Computed values

Formula; Symmetry; Case; experimental value; Functional; Remark; Result
cubic ZnCa3O; Pm-3m; +1% (110) biaxial strain; -; AM05; -; calculated VBM–CBM gap 0.00 eV
CoPtAs; F-43m; on the lattice of CoNiAs; -; PET-OMat-S (machine-learned potential); -; "GH 52.57 GPa; isotropic Young's modulus in the Voigt–Reuss–Hill (VRH) scheme 150.1 GPa; C11 406.4 GPa; C12 317.6 GPa; C44 58.86 GPa; Poisson's ratio (Voigt–Reuss–Hill average) 0.428"
tetragonal NiK2Cl5; I4mm; -; -; HISS; -; net magnetization 0.12 μB per atom
rhombohedral GeSc2Te4; R-3m; -; -; LDA; -; mean atomic volume 28.5 Å3/atom
tetragonal GaZn2AuCa; I4mm; -; -; r2SCAN; -; formation energy from the elements -0.47 eV/atom
tetragonal NbZr2HfO8; I4/mmm; -; -; r2SCAN; -; formation energy from the elements -3.46 eV/atom
rhombohedral Al6GaSb4As3; R3m; -; -; HSE06; -; calculated minimum direct band gap 0.956 eV
chalcopyrite MgGeP2; -; -; -; r2SCAN; doubtful; effective mass of electrons 0.36 m₀
CaMnF6; P312; -; -; OFR2; -; mean atomic volume 13.3 Å3/atom
Sr4PBiSe; I4mm; -; -; PBEsol; -; lowest ω_opt(Γ) (< 0 if imaginary) -70.32 cm-1
rhombohedral TiNiO3; R-3; -; -; r2SCAN; -; net magnetization 0.40 μB per atom
monoclinic SnZnN2; P21/c; -; -; SevenNet-0+D3(BJ) (machine-learned potential); -; lowest ω_opt(Γ) (< 0 if imaginary) 72.21 cm-1
PbTa5C3Ge3; P3m1; -; -; PET-MAD-S 1.6 (machine-learned potential); -; formation energy from the elements 0.16 eV/atom
rhombohedral Zn5Mg3S8; R3m; -; -; MACE-MPA-0 (machine-learned potential); -; mean atomic volume 21.3 Å3/atom
orthorhombic HgZn3Pt4Zr8; Immm; +3% equibiaxial strain in (001), other strain components zero; -; r2SCAN; -; "near-Fermi-level density of states (DOS, window half-width ≈ 0.4 eV) 0.866 states/eV per atom; ΔE vs. the undeformed cell 28.86 meV/atom; average of the two in-plane principal stresses (tension taken as positive) 7.913 GPa"
orthorhombic FeSr2BaO5; Immm; AFM, alternating (001) planes; -; WC; -; "near-Fermi-level density of states (DOS, window half-width ≈ 0.4 eV) 0.322 states/eV per atom; largest single-site spin moment (m_max) 2.387 Bohr magnetons"
monoclinic HfGeN2O; Cc; -1% (001) biaxial strain; -; HSE06; -; "calculated minimum direct band gap 4.860 eV; ΔE vs. the undeformed cell 2.077 meV/atom; average of the two in-plane principal stresses (tension taken as positive) -1.856 GPa"
orthorhombic BiPd6Ca; Cmmm; ordered variant in P4/mmm; -; r2SCAN; -; mean atomic volume 17.1 Å3/atom
tetragonal Ti2SrPbO6; P4/mmm; pressurized to 2 GPa; -; r2SCAN; -; calculated minimum direct band gap 2.472 eV
triclinic C17H22B10; P-1; pressurized to 1 GPa; -; LDA; doubtful; reciprocal of the direction-averaged inverse hole effective mass 3.753 m₀
SrAsH; R3m; -; -; PBEsol; -; mean atomic volume 21.4 Å3/atom
tetragonal Zn4AuAgPd6; I4/mmm; -; -; PET-OMat-S (machine-learned potential); -; mean atomic volume 15.2 Å3/atom
orthorhombic CuF2; Cmce; -; CuF2 (monoclinic distorted rutile, P21/c): ordered moment = 0.75 μB (for Cu, neutron powder diffraction); HSE06+D3(BJ); not the ground state; largest single-site spin moment (m_max) 0.829 Bohr magnetons
trigonal SnCdS; P3m1; -; -; LDA; -; "near-Fermi-level density of states (DOS, window half-width ≈ 0.2 eV) 0.331 states/eV per atom; mean magnitude of the group velocity on the Fermi surface 7.983 10⁵ m/s"
tetragonal AgTi; P4/mmm; -; -; HSE06; doubtful: it includes the strain energy of another functional's geometry; energy relative to the R-3m ordering -53.97 meV/atom
Co6PdNi5; Immm; -; -; PBEsol; -; mean atomic volume 10.8 Å3/atom
rhombohedral CdPb4S2Se3; R-3m; lattice parameters set to Pb4MgS2Se3 values; -; PBEsol; doubtful: the gap is so narrow that the bands may be inverted; effective mass of electrons 0.12 m₀
trigonal AlNiTlF6; P312; +3.6% (0001) biaxial strain; -; r2SCAN; -; "largest single-site spin moment (m_max) 1.769 Bohr magnetons; ΔE vs. the undeformed cell 12.61 meV/atom; average of the two in-plane principal stresses (tension taken as positive) 3.896 GPa"
tetragonal BiSbO4; I41/amd; lattice parameters set to BiVO4 values; -; PBEsol; doubtful: two programs disagree under PBEsol; effective mass of electrons 0.91 m₀
monoclinic Bi4Sc2Ba3; C2/m; -1.5% (100) biaxial strain; -; r2SCAN; doubtful; reciprocal of the direction-averaged inverse hole effective mass 0.877 m₀
trigonal VTa2SiC4; P3m1; -; -; HSE06; doubtful: it includes the strain energy of another functional's geometry; formation energy from the elements 0.03 eV/atom
AsOF; P21; -; -; HSE06+D3(BJ); -; mean atomic volume 17.0 Å3/atom